Calculated properties

Task: estimate the DFT-PBEsol result for Ba₄Nb₂O₉ in P6₃/m, no. 176.
Answer: formation enthalpy -2.96 eV per atom

Q: What does SevenNet-0+D3(BJ) (machine-learned potential) give for La₃LuO₄Bi₄S₈ in I4mm, no. 107?
A: The formation enthalpy is -1.88 eV per atom.

Q: What does r2SCAN+D4 give for Cd₅SSe₂Te₂ in Cm, no. 8 (remark: doubtful: it includes the strain energy of another functional's geometry)?
A: The formation enthalpy is -0.67 eV per atom.

Q: What does DFT-PBEsol give for Y₂Lu₂S₃O₄ in Amm2, no. 38?
A: The formation enthalpy is -2.95 eV per atom.

Q: What does DFT (LDA) give for BaAg₂Al₂ in I4/mmm, no. 139 (remark: doubtful: it includes the strain energy of another functional's geometry)?
A: The formation enthalpy is -0.25 eV per atom.

Task: estimate the DFT-r2SCAN result for K₂LiHgF₆ in Fm-3m, no. 225.
Answer: formation enthalpy -2.37 eV per atom

Task: estimate the r2SCAN+rVV10 result for nickel arsenic sulfide (NiAsS) in Pca2₁, no. 29.
Answer: formation enthalpy -0.44 eV per atom

Q: What does optB88-vdW give for Hf8Al in I4/mmm (remark: doubtful: it includes the strain energy of another functional's geometry)?
A: The formation enthalpy is -0.07 eV per atom.

Q: What does DFT-r2SCAN give for a 2D slab of Ti₃VTe₈ in R-3m, no. 166 (1 monolayer) (remark: doubtful: it includes the strain energy of another functional's geometry)?
A: The formation enthalpy is -0.71 eV per atom.

Task: estimate the DFT-r2SCAN result for calcium triphosphide (CaP₃) in C2/m, no. 12.
Answer: formation enthalpy -0.75 eV per atom

Q: What does DFT-r2SCAN give for V₂Fe₃Al in P4/mmm, no. 123?
A: The formation enthalpy is -0.14 eV per atom.

Q: What does SevenNet-0 (machine-learned potential) give for MgCd₅Y₃Ag₃ in Imm2, no. 44?
A: The formation enthalpy is -0.28 eV per atom.

Q: What does DFT-PBEsol give for Hf₂AgS₄ in Fd-3m, no. 227?
A: The formation enthalpy is -1.30 eV per atom.

Task: estimate the PBEsol+D3 result for La₂Al₂SiGeO₁₀ in C2, no. 5.
Answer: formation enthalpy -3.02 eV per atom

Task: estimate the DFT-r2SCAN result for La₄HF₃Cl₈ in Imm2, no. 44 (remark: doubtful: it includes the strain energy of another functional's geometry).
Answer: formation enthalpy -3.03 eV per atom

Task: estimate the DFT-HSE06 result for Cs2Rh2NiS4 in Fmmm (remark: doubtful: it includes the strain energy of another functional's geometry).
Answer: formation enthalpy -0.91 eV per atom

Task: estimate the DFT-HSE06 result for Au₄In₅Sn₃ in I-42m, no. 121.
Answer: formation enthalpy -0.20 eV per atom

Q: What does PET-MAD-S 1.6 (machine-learned potential) give for HfPd₃ in R-3m, no. 166?
A: The formation enthalpy is -0.87 eV per atom.
Experimentally, HfPd3 (P63/mmc) has a formation enthalpy of -354 kJ/mol, or -0.917 eV per atom.

Task: estimate the revTPSS result for spinel magnesium orthogermanate.
Answer: formation enthalpy -2.41 eV per atom

Q: What does MACE-MPA-0 (machine-learned potential) give for Ti4Co3IrRh4 in P2/c?
A: The formation enthalpy is -0.53 eV per atom.

Task: estimate the DFT-PBEsol result for TiNb₃Mo₂Al₄ in P1, no. 1.
Answer: formation enthalpy -0.22 eV per atom

Task: estimate the DFT-HSE06 result for Co₄Al₃Ga₅ in P-43m, no. 215 (remark: doubtful: it includes the strain energy of another functional's geometry).
Answer: formation enthalpy -0.02 eV per atom

Q: What does WC give for CdHg₃Te₄ in I-42m, no. 121 (remark: doubtful: it includes the strain energy of another functional's geometry)?
A: The formation enthalpy is -0.21 eV per atom.

Q: What does DFT-r2SCAN give for CrCo₅ in Amm2, no. 38 (remark: doubtful: it includes the strain energy of another functional's geometry)?
A: The formation enthalpy is 0.16 eV per atom.